In2Al2NAs3 (space group Pmm2) (+2% uniaxial strain along [001]) was studied in r2SCAN, where its volume equals 22 Å³ per atom.
Sc<sub>6</sub>SnTe<sub>10</sub> (space group R-3m) ((0001)-plane biaxial strain: -1.5%) was studied in rVV10, where its volume equals 30 Å³ per atom.
Zn<sub>2</sub>BaRb<sub>2</sub>S<sub>4</sub> (space group P-1) was studied in PET-MAD-S 1.6 (machine-learned potential), where its volume equals 29 Å³ per atom.
Al<sub>2</sub>K<sub>2</sub>Se<sub>3</sub>S (space group Pm) was studied in MACE-MPA-0 (machine-learned potential), where its volume equals 32 Å³ per atom.
Within SevenNet-0 (machine-learned potential), InAg<sub>6</sub>Ge (space group Fmmm) is found to have a volume of 19 Å³ per atom.
C<sub>6</sub>H<sub>10</sub>S<sub>2</sub> (space group P2<sub>1</sub>/c) ((001)-plane biaxial strain: +1.5%) was studied in r2SCAN+D3(BJ), where its volume equals 11 Å³ per atom.
Within r2SCAN, In<sub>2</sub>AlGa<sub>3</sub>Cd<sub>2</sub> (space group C2/m) is found to have a volume of 21 Å³ per atom.
Within HSE06, α-CaF<sub>2</sub> ((110)-plane biaxial strain: -3%) is found to have a volume of 13 Å³ per atom. In the lab, unstrained CaF2 (Fm-3m) shows a volume of 13.59 Å³/atom (diffraction).
Within WC, Zn<sub>4</sub>Sr<sub>3</sub>Si<sub>2</sub> (space group C2/m) (P = 3 GPa) is found to have a volume of 22 Å³ per atom.
Within PBEsol, ZnMgSSe (space group R3m) ((10-10)-plane biaxial strain: -2%) is found to have a volume of 22 Å³ per atom.
Within MACE-MPA-0 (machine-learned potential), Sn<sub>2</sub>AuCo<sub>9</sub> (space group P-3m1) is found to have a volume of 13 Å³ per atom.
Within PBEsol, AlCd<sub>2</sub>AgS<sub>4</sub> (space group C2) is found to have a volume of 23 Å³ per atom.